DFT results

Within PBE, Cl6CrKMn (#149) is found to have an atomic volume of 27.8 Å³ per atom.
Al3BO6 (#62) was studied in r2SCAN+rVV10, where its atomic volume equals 8.2 Å³ per atom.
Within r2SCAN, AgF6Na2 (#136) is found to have an atomic volume of 14.4 Å³ per atom.
Sr5Fe6O18 (P-6m2) was studied in r2SCAN, where its atomic volume equals 11.8 Å³ per atom.
potassium pentafluoromanganate(III) (K2MnF5) (#2) was studied in PBEsol, where its atomic volume equals 16.1 Å³ per atom.
SbTiY (#139) was studied in PBE, where its atomic volume equals 23.5 Å³ per atom.
O2TiV (#166) was studied in r2SCAN, where its atomic volume equals 9.9 Å³ per atom.
AsCsHgRh (#129) was studied in r2SCAN, where its atomic volume equals 29.3 Å³ per atom.
Within r2SCAN+U+rVV10, CsFeO2 (#9) is found to have an atomic volume of 18.2 Å³ per atom.
As measured, TaSe2 (P63/mmc) has a volume of 21.75 Å³/atom (diffraction). Within optB86b-vdW, 3R-TaSe2 (R3m) is found to have an atomic volume of 22.0 Å³ per atom.
Within PBE, vacancy-ordered double perovskite cesium hexachloropalladate(IV) (#225) is found to have an atomic volume of 32.7 Å³ per atom.
In experiments on Mg (P63/mmc), the volume is 23.24 Å³/atom (diffraction). hcp magnesium (#194) was studied in r2SCAN, where its atomic volume equals 22.6 Å³ per atom.
As measured, Cu2InSc (Fm-3m) has a volume of 16.09 Å³/atom (diffraction). Within PBE, L21 Cu2InSc is found to have an atomic volume of 16.6 Å³ per atom.
As measured, BaBiO3 (P21/c) has a volume of 16.36 Å³/atom (diffraction). Within r2SCAN, low-temperature monoclinic barium bismuthate (#14) is found to have an atomic volume of 16.6 Å³ per atom.
B2Li5N4Na (#10) was studied in r2SCAN, where its atomic volume equals 9.8 Å³ per atom.
Within r2SCAN, Eu4IrPt3 (Pmm2) is found to have an atomic volume of 23.9 Å³ per atom.